Calculated properties

* LaFeGe3 [I4mm], -0.75% biaxial strain in the (001) plane: HSE volume 18.3 Å³ per atom; vs observed: unstrained LaFeGe3 (I4mm): volume 19.01 Å³/atom (295 K, diffraction)
* LaLuFe2O6 [R32]: r²SCAN volume 11.7 Å³ per atom
* orthorhombic Hg$_3$SeTe$_3$Zn [Pmm2, no. 25], +0.8% biaxial strain in the (001) plane: HISS volume 31.6 Å³ per atom
* o-HfO$_2$ [Pca2$_1$, no. 29], +1% uniaxial strain along [100]: optPBE-vdW volume 11.4 Å³ per atom; vs observed: unstrained HfO2 (P21/c): volume 11.53 Å³/atom (diffraction)
* TiAu4 [I4/m], +2.4% biaxial strain in the (110) plane: HSE volume 17.2 Å³ per atom
* monoclinic Ca$_2$MgO$_6$Te [C2/m, no. 12]: r²SCAN volume 11.7 Å³ per atom
* monoclinic Be$_2$S$_3$TeZn$_2$ [Cm, no. 8]: optPBE-vdW volume 19.4 Å³ per atom
* monoclinic Pt$_2$SSe$_4$TaTe [Cm, no. 8]: HSE06+D3(BJ) volume 20.6 Å³ per atom
* cubic AlLu$_3$O [Pm$\bar{3}$m, no. 221]: MACE-MPA-0 (machine-learned potential) volume 20.3 Å³ per atom
* trigonal OSc$_6$ [P$\bar{3}$1m, no. 162], at 0.5 GPa: SCAN+rVV10 volume 20.7 Å³ per atom
* rhombohedral Cl$_6$HfLi$_2$ [R$\bar{3}$, no. 148]: rev-vdW-DF2 volume 22.2 Å³ per atom
* Zr2ReRh [P4/mmm]: r²SCAN volume 17.7 Å³ per atom
* tetragonal ScTeY [P4/nmm, no. 129]: PET-OMAD-S (machine-learned potential) volume 24.2 Å³ per atom
* orthorhombic Ga$_5$Ti$_2$Zn [Cmmm, no. 65]: r²SCAN volume 15.4 Å³ per atom
* orthorhombic Cd$_3$MgS$_2$Se$_2$ [Fmm2, no. 42]: GGA-PBEsol volume 25.8 Å³ per atom
* monoclinic CdPd$_{10}$Zn [C2/m, no. 12]: MACE-MPA-0 (machine-learned potential) volume 15.7 Å³ per atom
* cubic InNb$_3$ [Pm$\bar{3}$n, no. 223]: PET-OMAD-S (machine-learned potential) volume 18.2 Å³ per atom; vs observed: volume 18.64 Å³/atom (diffraction)
* tetragonal GeO$_4$Pt [I4$_1$md, no. 109]: r2SCAN+rVV10 volume 10.0 Å³ per atom
* triclinic GeIn$_4$O$_{14}$Si$_3$ [P1, no. 1]: MACE-MPA-0+D3(BJ) (machine-learned potential) volume 12.4 Å³ per atom
* trigonal Cd$_2$MgSSe$_2$ [P3m1, no. 156]: PET-OMat-S (machine-learned potential) volume 27.6 Å³ per atom
* orthorhombic O$_2$Si [C222$_1$, no. 20], +4.5% uniaxial strain along [001]: r²SCAN (remark: doubtful: the cell's symmetry or starting geometry may have kept it from a lower structure) volume 15.7 Å³ per atom; vs observed: unstrained O2Si (C2221): volume 15.08 Å³/atom (diffraction)
* tetragonal AuCuGe$_2$Sr [I$\bar{4}$m2, no. 119]: HSE12 volume 20.1 Å³ per atom
* tetragonal AgAlSc$_4$Se$_8$ [P$\bar{4}$2m, no. 111]: CAM-B3LYP volume 30.3 Å³ per atom
* trigonal Se$_3$TeW$_2$ [P3m1, no. 156], +1.5% biaxial strain in the (0001) plane: DFT-LDA volume 21.2 Å³ per atom